[DFT-r2SCAN] tetragonal InAgSe2: B_0 = 51 GPa; vs experimental value: bulk modulus 42 GPa (chalcopyrite)
[r2SCAN, from the Fermi surface] Al4Cu3Fe in P4/mmm, No. 123: mean plasma frequency = 4.73 eV
[DFT-PBEsol] C49 TiSi2, Cr at infinite dilution: enthalpy of solution of Cr substituting for Ti = 0.00 eV, ΔH_sol(Cr on Ti site) at saturation = 1.45 eV, misfit volume of substitutional chromium on the titanium sublattice = -4.8 Å³
[DFT-r2SCAN] TaCuK2Se4 in Fddd, No. 70: calculated density = 4.48 g cm⁻³, energy above the convex hull of competing phases = -9 meV per atom, energy of cohesion = 4.07 eV per atom
[DFT-r2SCAN] Ca2BiCrO6 in Cmc21: B_0 = 73 GPa
[DFT-r2SCAN] Li2GeN2 in I-42d, No. 122: B_0 = 111 GPa
[r2SCAN+rVV10] ScRu2Sb in Fm-3m: net spin moment = 0.00 μ_B/atom
[r2SCAN+U+rVV10] Ni3Ge2O9H4 in P31m, No. 157: calculated smallest valence-to-conduction band separation at the same k-point = 1.98 eV
[r2SCAN+U, scaled to measurement] CaGeF6 in R-3, No. 148: Mn²⁺ emission energy (r2SCAN+U) = 2.36 eV
[DFT-r2SCAN] Ti47MoIn16 in Cm: calculated density = 5.94 g cm⁻³, energy above the convex hull of competing phases = 13 meV per atom, energy of cohesion = 4.32 eV per atom, total DOS at the Fermi energy = 0.68 per eV per atom
[DFT-HSE06] AlCdCuTe3 in Cm, No. 8: calculated band gap = 1.47 eV
[r2SCAN+rVV10] AgPbBr3 in Cmcm, (010) surface: surface energy σ = 0.31 J/m²
[DFT-r2SCAN] Sn4Co(010) surface in Ccce, No. 68 (remark: on (010), next to Sn): r2SCAN activation energy for dissociation of adsorbed H2O = 1.00 eV, r²SCAN barrier height E_b for dissociative chemisorption of gaseous H2O = 0.89 eV, r2SCAN final-state (FS) energy of H2O split into neighbouring adsorbates = 0.34 eV, r2SCAN saddle-point energy for H2O dissociation = 0.889 eV
[DFT-r2SCAN] Lu2O3 in Ia-3, No. 206: calculated density = 9.51 g cm⁻³, energy above the convex hull of competing phases = -601 meV per atom, energy of cohesion = 7.30 eV per atom; vs experimental value: density 9.41 g/cm³ (cubic, 298 K)
[r2SCAN+rVV10] RhYO3(210) surface in Pnma, No. 62: surface energy σ = 2.31 J/m²
[r2SCAN+rVV10] Sc3SbS(33-1) surface in C2/c, No. 15: vacuum work function = 3.47 eV
[r2SCAN+rVV10] CuPdZr in I4mm, No. 107: B_0 = 158 GPa
[DFT-r2SCAN] Al2Co in Fd-3m, No. 227, He interstitial: binding energy of a single interstitial He atom = -2.71 eV, partial atomic volume of a single added He atom = 7.9 Å³, ΔM_tot of the cell on adding one He atom = 0.00 μB
[r2SCAN+rVV10] TiLa3O(110) surface in Pm-3m, No. 221: surface energy σ = 1.17 J/m²
[r2SCAN+rVV10] FeCd3Hg8Te12 in P1, No. 1: E_f = -0.22 eV per atom
[DFT-r2SCAN] CrZr5Sb2 in I4/mcm, No. 140: net spin moment = 0.00 μ_B/atom
[DFT-r2SCAN] PaOs in Pm-3m: atomic volume = 20.2 Å³ per atom
[DFT-r2SCAN] SnTiO4(010) surface in Cmmm, No. 65: ΔE_H2O* (r2SCAN) = -1.15 eV
[DFT-r2SCAN] orthorhombic MnCaO3(010) surface (remark: may be polar): surface energy σ = 1.43 J/m²
[r2SCAN+rVV10] Ta2S in P4/nmm: B_0 = 105 GPa
[DFT-HSE06] PbMgF6 in R-3: calculated smallest valence-to-conduction band separation at the same k-point = 5.49 eV
[r2SCANh] KGe3As3 in Pnma, No. 62: E_f = -0.26 eV per atom
[r2SCAN+rVV10] GaGe6Te8(0001) surface in R-3, No. 148: vacuum work function = 5.13 eV
[DFT-HSE06] SrBi2Te4 in R-3m: atomic volume = 36.5 Å³ per atom
[DFT-PBEsol] Hf6C5N in C2/m, (10-1) surface: vacuum work function = 3.69 eV
[r2SCAN+D4] GeAs2Se4 in R-3m, No. 166: vacuum level difference across the freestanding monolayer = 0.00 eV
[r2SCAN+rVV10] Zr2Cs3I9 in P63/mmc, No. 194: atomic volume = 42.5 Å³ per atom; vs experimental value: volume 42.10 Å³/atom (diffraction)